compound	symmetry	functional	result	lab value
O12Rb2Se4Zn3	P2_1/c	r2SCAN+rVV10	lattice parameter a 14.052 Å; b 6.951 Å; cell parameter along the c axis 14.551 Å; beta 94.16 °	-
CaMgSi (calcium magnesium silicide)	Pnma	r2SCAN0	lattice parameter a 7.469 Å; b 4.431 Å; cell parameter along the c axis 8.259 Å	a = 7.482, b = 4.432, c = 8.313 Å (on the paper's own axes)
F6GdK3	P2_1/c	r2SCANh	lattice parameter a 6.333 Å; b 6.607 Å; cell parameter along the c axis 10.869 Å; beta 124.02 °	a = 6.376, b = 6.592 Å (single crystal, single-crystal X-ray diffraction, on the paper's own axes)
GeK4P4S12	C2/c	optB88-vdW	lattice parameter a 11.990 Å; b 7.765 Å; cell parameter along the c axis 23.340 Å; beta 99.55 °	-
PtSe2 (platinum diselenide)	P-3m1	rev-vdW-DF2	lattice parameter a 3.784 Å; cell parameter along the c axis 4.987 Å	a = 3.75, c = 5.06 Å (hexagonal)
α-iron tetraphosphide	P2_1/c	rVV10	lattice parameter a 4.672 Å; b 13.847 Å; cell parameter along the c axis 7.099 Å; beta 101.54 °	-
γ-Ge3N4	Fd-3m	RPBE	lattice parameter a 8.367 Å	a = 8.213 Å (powder, X-ray diffraction)
YbB6 (ytterbium hexaboride)	Pm-3m	PBE0	lattice parameter a 4.133 Å	a = 4.14 Å (cubic)
rhombohedral boron carbide	-	PBE0	lattice parameter a 5.616 Å; cell parameter along the c axis 12.043 Å	a = 5.6, c = 12.1 Å
Ba3P4S16Tb2	Pbcn	RPBE	lattice parameter a 19.976 Å; b 10.671 Å; cell parameter along the c axis 13.086 Å	a = 19.113, b = 10.261, c = 12.616 Å (293 K, diffraction, on the paper's own axes)
TeI4	I41/amd	DFT (r2SCAN)	lattice parameter a 17.373 Å; cell parameter along the c axis 12.081 Å	a = 16.12, c = 11.2 Å (tetragonal, X-ray diffraction)
wurtz-stannite Cu2MgS4Si	-	rev-vdW-DF2	lattice parameter a 7.566 Å; b 6.420 Å; cell parameter along the c axis 6.195 Å	a = 7.563, b = 6.448, c = 6.179 Å (293 K, diffraction, on the paper's own axes)
K2Zn(CN)4	Fd-3m	DFT (r2SCAN)	lattice parameter a 12.508 Å	a = 12.54 Å (spinel)
NdB6 (neodymium hexaboride)	Pm-3m	optB86b-vdW	lattice parameter a 4.128 Å	a = 4.11 Å (CaB6 type (D21))
BaH2 (barium hydride)	Pnma	HSE06+D3	lattice parameter a 6.635 Å; b 4.088 Å; cell parameter along the c axis 7.705 Å	a = 6.782, b = 4.16, c = 7.843 Å (orthorhombic cotunnite-type, 298 K, Pnma setting, neutron powder diffraction, on the paper's own axes)
iseite (Mn2Mo3O8)	-	MS2	lattice parameter a 5.776 Å; cell parameter along the c axis 10.218 Å	a = 5.797 Å (Zn2Mo3O8 type, hexagonal)